We ran MVS on triclinic In2AlSb3 in P1, #1 and found that its N(E) within ~0.4 eV of EF is 0.344 states/eV per atom. When In substituting for Si in SrPt3Si2 in P6/mmm (1 in 12) is calculated with r2SCAN, the N(E) within ~0.4 eV of EF is 0.457 states/eV per atom. We ran EAM (force field) on tetragonal Ti2TaNi2Al5 in P4/mbm, #127 (remark: doubtful: it relaxed to a cell whose proportions differ from the given one's by over 8%) and found that its elastic stiffness constant C44 is 28.81 GPa, its Hill-averaged Poisson ratio is 0.378, its polycrystalline longitudinal sound velocity is 4.685 km s⁻¹, its polycrystalline shear wave velocity is 2.075 km s⁻¹ and its θD from the mean sound velocity is 276.0 K. We ran vdW-DF-cx on a neutral Cl vacancy in LiCl in P63/mmc (48-atom cell) and found that its cell spin magnetic moment is 1 μ_B and its largest atomic spin magnetic moment is 0.120 μ_B. Measurements on SrTa2O6 (Pnma) find a band gap of 4.4 eV (orthorhombic). We ran N12-SX on SrTa2O6 in Pnma and found that its calculated largest Eg near the Fermi energy is 5.060 eV and its calculated highest occupied to lowest unoccupied eigenvalue gap is 5.060 eV. When undoped CuInSnS4 (alloy, Fd-3m) is measured, the band gap is 1.58 eV (80 K, photoluminescence). When substitutional Te on the S site (Te_S) (next to 1 Cu, 2 In and 1 Sn) in spinel CuInSnS4 in Imma, #74 (1/16 substitution) is calculated with DD-r²SCANH, the calculated largest Eg near the Fermi energy is 0.819 eV and the calculated highest occupied to lowest unoccupied eigenvalue gap is 0.819 eV. We ran PBEsol+D3(BJ) on a neutral Cs-site vacancy (V_Cs) in monoclinic CsBe2I5 in C2, #5 (supercell size: 32 atoms) (remark: doubtful: the moment doesn't fit the electron count, so bands are partly filled on this k-mesh) and found that its calculated largest Eg near the Fermi energy is 4.216 eV and its calculated highest occupied to lowest unoccupied eigenvalue gap is 0.000 eV. When a neutral Sb-site vacancy (V_Sb) in monoclinic Au3In2Sb in C2/m, #12 (pure-element reservoirs, 36-atom supercell) is calculated with PBEsol (remark: doubtful), the defect formation enthalpy ΔHf is 1.11 eV. We ran r2SCAN on substitutional Mg on the Bi site (Mg_Bi) in hexagonal Bi2Si3O9 in P63/m, #176 (1/4 substitution) and found that its unit cell dimension a is 6.683 Å, its lattice constant c is 9.676 Å, its ⟨d⟩ from the doped site to its 3 NNs is 1.983 Å and its relative change in volume per atom is -2.991 %. We ran r2SCAN on In3BiTe in P21/m (remark: doubtful: it includes the strain energy of another functional's geometry) and found that its ΔHf is -0.10 eV per atom. We ran mBEEF on the (11-20) surface of LiLa2TaO6 in R-3 (11.3 Å film) (remark: doubtful: the cells may differ in a second way, such as a distortion that only some of them made, so their differences needn't come from the stated change) and found that its electron affinity is 2.59 eV. We ran LDA on tetragonal RuCuAl3 in I4mm, #107 (remark: doubtful: it includes the strain energy of another functional's geometry) and found that its ΔHf is -0.43 eV per atom. When a (100)-oriented surface of tetragonal Zn3SSe2 in I-4m2, #119 (7.8 Å thick layer) is calculated with HISS+SOC, the IP is 6.71 eV. We ran HSE06 on a (001)-oriented surface of tetragonal Ba2CoN2 in I4/mmm, #139 (19.0 Å thick layer) (remark: doubtful: it includes the strain energy of another functional's geometry) and found that its γ_surf is 0.13 J/m2. We ran HSE06 on the (110) surface of Ag9Cu in C2/m (11.2 Å film) (remark: doubtful: it includes the strain energy of another functional's geometry) and found that its γ_surf is 0.95 J/m2. We ran r2SCAN on substitutional Sb on the Ti site (Sb_Ti) in tetragonal KLaTi2O6 in P4/mmm, #123 (1/8 substitution) (remark: doubtful: the moment doesn't fit the electron count, so bands are partly filled on this k-mesh) and found that its cell spin magnetic moment is 0.521 μ_B and its largest atomic spin magnetic moment is 0.118 μ_B. We ran PBEsol on the (100) surface of TiAgIn in C2/m (14.3 Å film) and found that its total magnetic moment per atom is 0.19 Bohr magnetons per atom. When substitutional P on the Sb site (P_Sb) in hexagonal Sc2SbBi in P63/mmc, #194 (doped with 12.5% phosphorus) is calculated with HSE03, the N(E) within ~0.4 eV of EF is 0.171 states/eV per atom. When substitutional Cl on the At site (Cl_At) in cubic Fr2ThAt6 in Fm-3m, #225 (1/24 substitution) is calculated with HSE06, the calculated largest Eg near the Fermi energy is 3.546 eV and the calculated highest occupied to lowest unoccupied eigenvalue gap is 3.546 eV. We ran r2SCAN on substitutional Ba on the Sr site (Ba_Sr) in monoclinic SrTiVO5 in C2/c, #15 (1/4 substitution) and found that its lattice constant c is 7.222 Å. We ran SevenNet-l3i5 (machine-learned potential) on a neutral interstitial Cu atom (Cu_i) in tetragonal Ga5As4Sb in I-4m2, #119 (pure-element reservoirs, 30-atom supercell) and found that its defect formation enthalpy ΔHf is 1.31 eV. We ran r2SCAN on monoclinic Au2Pd3Sn2 in C2/m, #12 and found that its ΔHf is -0.31 eV per atom. When a (11-20)-oriented surface of hexagonal KInO2 in P63/mmc, #194 (8.3 Å thick layer) is calculated with r2SCAN, the calculated minimum direct energy gap is 2.349 eV. When a neutral Te-site vacancy (v_Te) (next to 3 Cr) in rhombohedral InCr3VTe8 in R3m, #160 (supercell size: 26 atoms) is calculated with HISS, the cell spin magnetic moment is 22 μ_B and the largest atomic spin magnetic moment is 3.707 μ_B. When Ga substituting for Cu in CaCu2O3 in Pmmn (1 in 16) is calculated with SOGGA, the N(E) within ~0.4 eV of EF is 0.299 states/eV per atom. We ran HSE06 on a neutral P-on-N antisite defect (P_N) (site 5 of 5) in monoclinic Ga5AlN5P in Cm, #8 (supercell size: 36 atoms) and found that its calculated largest Eg near the Fermi energy is 0.929 eV and its calculated highest occupied to lowest unoccupied eigenvalue gap is 0.929 eV. When Fr2NbSeBr5 in I4mm is calculated with PBEsol, the ΔHf is -1.39 eV per atom. We ran r2SCAN on tetragonal Ti4CrN5 in I4/mmm, #139 (remark: not the ground state) and found that its average volume per atom is 9.4 A^3/atom. We ran r²SCAN+rVV10 on a (110)-oriented surface of tetragonal PtNi2CuAl4 in P4mm, #99 (4.1 Å thick layer) and found that its work function Φ is 4.86 eV. When orthorhombic MgGaNO in Pca21, #29 is calculated with r2SCAN, the average volume per atom is 11.7 A^3/atom. When the (101) surface of Cs2VCl4Br2 in I4/mmm (11.9 Å film) is calculated with LDA, the N(E) within ~0.2 eV of EF is 0.855 states/eV per atom, the degree of spin polarisation around EF is 100 % and the largest atomic spin magnetic moment is 0.910 μ_B. We ran PBEsol on the (110) surface of RbAlO2 in I-42d (4.0 Å film) and found that its γ_surf is 1.14 J/m2.